Computed values

According to PET-MAD-S 1.6 (machine-learned potential), HgGa4Bi4Se (R3m) has a lowest zone-centre optic mode frequency (negative when imaginary) of 19.42 cm^-1. According to r2SCAN, Co$_{2}$SbAsSe$_{2}$ (P2$_{1}$) has an electron effective mass m* of 1.71 m_0. According to r2SCAN+rVV10, MnGe$_{2}$I$_{6}$ (C2/m) has a calculated energy band gap of 2.21 eV. According to rVV10, ordered SiTe$_{0.5}$S$_{1.5}$ (Cm) has an electron effective mass m* of 0.76 m_0. According to r2SCAN, MgSeO$_{4}$ (I-4) ((001)-plane biaxial strain: -1.5%) has a unit cell dimension a of 5.287 angstrom, a c-axis length of 7.839 angstrom, a theoretical density of 2.535 g/cm3, a mean nearest-neighbor separation of 1.687 angstrom, a shortest O nearest-neighbour distance of 1.637 angstrom and a longest center-to-vertex distance in the O coordination polyhedron of 1.637 angstrom. According to SOGGA11, Ba$_{2}$SrW$_{2}$O$_{9}$ (R-3m) (remark: doubtful) has a harmonic average of the effective mass of holes over crystal directions of 1.776 m_0. According to PBEsol, Ga$_{4}$NPAs$_{2}$ (P-42m) has a lowest zone-centre optic mode frequency (negative when imaginary) of 86.45 cm^-1. According to PBEsol, MnAs$_{2}$ (Pnnm) (remark: without LO-TO splitting) has a highest phonon wavenumber at q = 0 (without LO–TO splitting) of 350 cm^-1. According to r2SCAN, NiPtCu$_{8}$ (P4/m) ((001)-plane biaxial strain: +1.6%) (remark: without LO-TO splitting) has a highest phonon wavenumber at q = 0 (without LO–TO splitting) of 251 cm^-1. According to HSE06, Ba2ScO3F (P4/nmm) (remark: without LO-TO splitting) has a highest phonon wavenumber at q = 0 (without LO–TO splitting) of 604 cm^-1. When GaS (P63/mmc) is measured, the highest zone-centre phonon is 359 cm⁻¹ (layered hexagonal, Raman spectroscopy). At the LDA level, hexagonal GaS (remark: without LO-TO splitting) shows a highest phonon wavenumber at q = 0 (without LO–TO splitting) of 376 cm^-1. According to PBEsol, MnV$_{2}$S$_{4}$ (P-1) (remark: not the ground state) has an electronic density of states near the Fermi level (within about 0.4 eV) of 0.757 states/eV per atom. At the r2SCAN+D4 level, Zn$_{2}$Si (Fm-3m) shows a mean atomic volume of 16.4 Å^3/atom. As measured, MgO (Fm-3m) has a volume of 9.35 Å³/atom (300 K, diffraction). According to PBEsol, B2 MgO has a mean atomic volume of 9.1 Å^3/atom. According to LDA, Pt$_{5}$Au (P-62m) has an electronic density of states near the Fermi level (within about 0.2 eV) of 1.715 states/eV per atom. According to LDA+SOC, Sc$_{3}$FeO (Pm-3m) ((111)-plane biaxial strain: -1.5%) has a magnetization M of 0.25 μ_B/atom. According to HSE06, Y2Ga2AlN5 (R-3m) has a formation energy per atom of -0.84 eV atom⁻¹. At the PBEsol level, Sc$_{3}$Rh$_{2}$Zn (P4/mmm) shows a lowest zone-centre optic mode frequency (negative when imaginary) of 94.29 cm^-1. At the HSE06 level, Ir$_{2}$ZnGa (P4/mmm) shows a calculated energy band gap of 0.00 eV. According to optB86b-vdW, Li$_{2}$H$_{6}$PtO$_{6}$ (P-3) (remark: doubtful: it includes the strain energy of another functional's geometry) has a formation energy per atom of -1.24 eV atom⁻¹. According to HSE06, Ba$_{2}$SrCaS$_{4}$ (P2/m) (+2.25% axial strain along [100] at fixed cross-section) has a lowest zone-centre optic mode frequency (negative when imaginary) of 66.92 cm^-1. According to DSH, FrRbK$_{2}$OBr$_{2}$ (I4mm) has a calculated E$_{g}$ (direct) of 4.223 eV. At the PBEsol level, SrAsH (P2$_{1}$/m) ((010)-plane biaxial strain: +1.6%) (remark: without LO-TO splitting) shows a highest phonon wavenumber at q = 0 (without LO–TO splitting) of 1874 cm^-1. At the LDA level, Zn$_{2}$HgAsI$_{3}$ (Pm) shows a calculated energy band gap of 0.69 eV. When CN (Pnnm) is measured, a = 3.935 Å (single crystal, synchrotron single-crystal XRD, on the paper's own axes). At the HSE06 level, CN (Pnnm) shows a unit cell dimension a of 3.912 angstrom, a b-axis lattice constant of 5.262 angstrom, a c-axis length of 2.357 angstrom, a theoretical density of 3.562 g/cm3, a mean nearest-neighbor separation of 1.423 angstrom and a shortest C nearest-neighbour distance of 1.423 angstrom. According to PET-MAD-S 1.6 (machine-learned potential), ordered Hf$_{0.5}$Zr$_{0.5}$B$_{2}$ (Pmmm) (1/1 superlattice) has a formation energy per atom of -1.08 eV atom⁻¹. At the r2SCAN+rVV10 level, WO$_{2}$ (I4/mmm) (remark: doubtful) shows a unit cell dimension a of 3.457 angstrom and a c-axis length of 4.900 angstrom. At the LDA level, ordered Sr$_{0.5}$Ca$_{0.5}$O$_{2}$ (C2) shows a lowest zone-centre optic mode frequency (negative when imaginary) of 138.7 cm^-1. At the PBEsol+DMFT level, RhZr (Pm-3m) shows a largest long-lived d-shell local moment in the paramagnetic state of 0.082 μ_B, a largest unscreened (instantaneous) d-shell local moment of 1.229 μ_B and a quasiparticle mass enhancement 1/Z of 1.070. At the TASK level, FrCsIn$_{2}$S$_{4}$ (C2) shows an electron effective mass m* of 0.52 m_0. At the HSE06 level, Sn$_{2}$PbSi (I-42d) (+2% axial strain along [110] at fixed cross-section) shows a calculated energy band gap of 0.00 eV. According to Stillinger-Weber (force field), CdZn3Se3Te (Cm) has a mean atomic volume of 25.3 Å^3/atom.